DFT results

- Pb4GeTe5 [I4, No. 79]: r²SCAN lattice constant a 10.16 Å, lattice constant c 6.519 Å, density 7.590 g/cm³, mean distance to the nearest neighbour 3.044 Å
- FeCl2 [R-3m]: HSE06 net magnetic moment 1.33 μB per atom [observed: saturation moment per atom = 1.467 μB (single crystal, in a saturating field, 4.2 K, saturation magnetisation above the metamagnetic transition)]